Compound & Symmetry & Case & Method & Remark & Result & experiment \\
\hline
NbW3S8 & #44 & - & WC & - & density of states within about 0.4 eV of the Fermi level 0.229 states/eV per atom & - \\
Li2TiF6 & #136 & - & DFT-PBEsol & - & lowest optical phonon at the zone centre (negative if imaginary) 72.94 cm⁻¹ & - \\
ZnSiN2 & #160 & (0001)-plane biaxial strain: +1.6%, cell clamped out of plane & DFT-PBE & - & energy relative to the unstrained cell 6.430 meV/atom; mean in-plane stress, positive in tension 6.371 GPa & - \\
W3Mo5N8 & #187 & under 20 GPa & DFT-PBEsol & - & volume 9 Å³/atom & - \\
orthorhombic tridymite (SiO2) & #20 & [100] axis strained by +1.6%, remaining dimensions unchanged & DFT-r2SCAN & without LO-TO splitting & top optical phonon 1263 cm-1 & unstrained SiO2 (rutile (stishovite), P42/mnm): highest zone-centre phonon = 967 cm⁻¹ (Raman scattering) \\
NaLaHf2O6 & #121 & (110)-plane biaxial strain: +2%, cell clamped out of plane & SevenNet-0 (machine-learned potential) & - & energy relative to the unstrained cell 12.84 meV/atom; mean in-plane stress, positive in tension 7.314 GPa & - \\
CdZn5S5Se & P3m1 & - & DFT-PBE & - & bulk modulus 64 GPa & - \\
wurtzite CdS & P63mc & -1.5% biaxial strain in the (0001) plane & DFT-PBE & - & energy relative to the unstrained cell 3.347 meV/atom; mean in-plane stress, positive in tension -1.392 GPa & - \\
Ni4Hg3Sn3 & #10 & +0.75% biaxial strain parallel to (001) & DFT-PBE & - & density of states within about 0.2 eV of the Fermi level 0.505 states/eV per atom; energy relative to the unstrained cell 0.709 meV/atom; mean in-plane stress, positive in tension 0.913 GPa & - \\
cubic double perovskite Sr2ZnWO6 & - & - & rev-vdW-DF2 & - & volume 13 Å³/atom & volume = 12.59 Å³/atom (diffraction) \\
KMnSe2 & #160 & - & DFT (LDA) & not the ground state & net moment 1.0 μB/atom & - \\
Al4PSb2As & #25 & under 8 GPa & DFT-PBE & - & lowest optical phonon at the zone centre (negative if imaginary) 55.78 cm⁻¹ & - \\
Ba2CeMoS6 & #123 & - & DFT-PBEsol & - & energy of formation -1.4 eV/atom & - \\
WMoSe4 & #187 & -3.6% biaxial strain parallel to (0001) & DFT (LDA) & - & energy relative to the unstrained cell 41.96 meV/atom; mean in-plane stress, positive in tension -9.976 GPa & - \\
Mg3CuO4 & #221 & -1% biaxial strain parallel to (001) & DFT (LDA) & - & density of states within about 0.2 eV of the Fermi level 0.167 states/eV per atom & - \\
perovskite SrTaNO2 & - & - & PET-MAD-S 1.6 (machine-learned potential) & - & shear modulus (Hill average) 122.2 GPa; Young's modulus (Hill average) 298.5 GPa; energy relative to the C2/m structure 34.25 meV/atom; Poisson's ratio (Hill average) 0.222; longitudinal speed of sound in a polycrystal 6.511 km/s; transverse speed of sound in a polycrystal 3.893 km/s & - \\
SnSiGe2 & #115 & +3.6% uniaxial deformation along [001] & DFT-PBE & - & energy relative to the unstrained cell 7.051 meV/atom; uniaxial stress, positive in tension 2.357 GPa & - \\
InAlO3 & #221 & - & DFT-PBEsol & - & volume 10 Å³/atom & - \\
TaNbN2 & #174 & - & DFT-PBE & - & lowest optical phonon at the zone centre (negative if imaginary) 150.7 cm⁻¹ & - \\
Co3NiSiPb & #156 & -1.5% uniaxial deformation along [0001] & DFT-PBEsol & - & mean transverse strain 0.375 % & - \\
Cd4Zn2S5Te & #156 & - & revPBE & - & calculated smallest direct gap 0.442 eV & - \\
sulvanite Cu3NbSe4 & #215 & - & MACE-MPA-0+D3(BJ) (machine-learned potential) & - & energy of formation -0.4 eV/atom & - \\
MnCoP & #62 & -0.75% biaxial strain parallel to (001) & MACE-MPA-0 (machine-learned potential) & - & volume 11 Å³/atom & unstrained MnCoP (Pnma): volume = 11.68 Å³/atom (diffraction) \\
AgGaO2 & #123 & - & rev-vdW-DF2 & - & density of states within about 0.2 eV of the Fermi level 0.214 states/eV per atom; mean Fermi velocity 1.979 10⁵ m/s & - \\